Calculated properties

| crystal | space group | case | method | remark | calculated band gap E_g [eV] | experiment |
|---|---|---|---|---|---|---|
| rhombohedral In₂YNaCl₆ | R3, no. 146 | with the lattice vectors of NaScIn₂Cl₆ | evGW@r²SCAN | - | 6.20 | - |
| rhombohedral ordered Ga₁.₅Al₀.₅O₃ | R3̄, no. 148 | - | PBE0 | - | 5.57 | Ga1.5Al0.5O3 (alloy, monoclinic beta, C2/m): band gap = 5.15 eV (film, XPS energy loss onset) |
| tetragonal ScYOSe₂ | P4/nmm, no. 129 | - | TASK | - | 0.62 | - |
| cubic CoS (cobalt monosulfide) | F4̄3m, no. 216 | - | r2SCAN | - | 0.00 | - |
| InAl7N5As3 | Pm | - | HSEsol | - | 0.28 | - |
| hexagonal MoTiN₂ | P6̄, no. 174 | with the lattice vectors of ZrMoN₂ | r2SCAN | - | 0.00 | - |
| rhombohedral CaB₂GeO₆ | R3̄, no. 148 | - | HISS | - | 7.72 | - |
| orthorhombic perovskite yttrium indium oxide | - | +0.75% shear deformation between [001] and [010] | HSE06 | - | 4.29 | unstrained YInO3 (P63cm): band gap = 3.8 eV (powder, diffuse reflectance edge) |
| In4Al2N5Sb | P3m1 | - | mTASK | - | 0.00 | - |
| orthorhombic Zn₂MgSrF₈ | Cmmm, no. 65 | +2.4% (001) biaxial strain, out-of-plane dimension fixed | HSE06 | - | 7.11 | - |
| Fr2MoOI5 | I4mm | -3% uniaxial strain along [110] | PBEsol | not the ground state | 0.25 | - |
| tetragonal AgCa₅ | P4/mmm, no. 123 | - | BEEF-vdW | - | 0.00 | - |
| orthorhombic Pd₂Mo | Immm, no. 71 | with the lattice vectors of TiPd₂ | PBEsol | - | 0.00 | - |
| monoclinic Ir₃Rb₂CsSe₆ | Cm, no. 8 | - | r2SCAN | - | 1.29 | - |
| trigonal Ca₃S₂Te | P3̄m1, no. 164 | -1.5% (0001) biaxial strain | PBEsol | - | 0.83 | - |
| orthorhombic CoHf₂P | Amm2, no. 38 | - | r2SCAN | - | 0.00 | - |
| tetragonal B₃N₂As | I4̄m2, no. 119 | - | LMBJ | - | 1.50 | - |
| L10 PtV | - | -2% (001) biaxial strain | HSE06 | - | 0.00 | - |
| NaSnBr3 | Cmc21 | - | GLLB-SC | - | 3.79 | - |
| rhombohedral BSe (boron monoselenide) | R3̄m, no. 166 | - | Hartree-Fock | - | 9.04 | - |
| zinc-blende cadmium telluride | - | - | RS-DDH | - | 1.48 | band gap = 1.4 eV (298 K, direct) |
| rhombohedral Mg₂Zn₂SeTe₃ | R3m, no. 160 | uniaxial [112̄0] strain of +2%, laterally clamped | RS-DDH | - | 2.40 | - |
| trigonal VNbZrN₃ | P3̄m1, no. 164 | - | HSE06 | - | 0.00 | - |
| Ca2Rh3Mg | R-3m | - | HSE06 | - | 0.00 | - |
| trigonal GaSnCsCl₆ | P312, no. 149 | - | N12-SX | - | 3.93 | - |
| wurtzite zinc(II) oxide | P6₃mc, no. 186 | uniaxial [112̄0] strain of +2%, laterally clamped | LAK | - | 1.43 | unstrained ZnO (P63mc): band gap = 3.37 eV (300 K) |
| orthorhombic InZn₂KSe₄ | I222, no. 23 | - | GW (G0W0 from HSE06) | - | 3.07 | - |
| rhombohedral ScAl₃O₆ | R3̄, no. 148 | - | PBEsol | - | 4.43 | - |
| tetragonal NbLaBa₂O₆ | I4/m, no. 87 | -0.8% uniaxial deformation along [100] | PBEsol | - | 3.10 | - |
| tetragonal NiPtNb₂ | P4/mmm, no. 123 | - | PBEsol+DMFT | - | 0.00 | - |
| tetragonal Zn₂Hg₂BeSe₅ | I4̄m2, no. 119 | uniaxial [100] strain of +2.4%, laterally clamped | N12-SX | - | 1.26 | - |
| Mg7S3SeTe3 | R3m | - | PBEsol | - | 1.25 | - |